Calculated properties

crystal & space group & system & theory & mean atomic volume [Å3/atom] & experimental value \\
\hline
Bi$_2$Al$_{31}$Sb$_{15}$As$_{16}$ & #1 & - & HSEsol & 25.8 & - \\
Ba15LaAcSn15O48 & P1 & no spin & B3LYP & 14.9 & - \\
ReV$_2$Ba$_3$RbO$_{12}$ & #164 & - & r2SCAN & 16.9 & - \\
Th$_2$TeSe & #166 & - & r2SCAN+rVV10 & 28.6 & - \\
Ta$_3$K$_3$Si$_2$O$_{13}$ & #189 & - & HSE06 & 13.3 & volume 13.34 Å³/atom (diffraction) \\
La$_8$Rb$_8$Cs$_{16}$H$_4$OF$_{42}$ & #1 & - & r2SCAN & 24.4 & - \\
PbInMg$_{14}$ & #123 & - & r2SCAN & 22.8 & - \\
Pt$_4$Co$_3$ & #166 & - & r2SCAN & 13.7 & - \\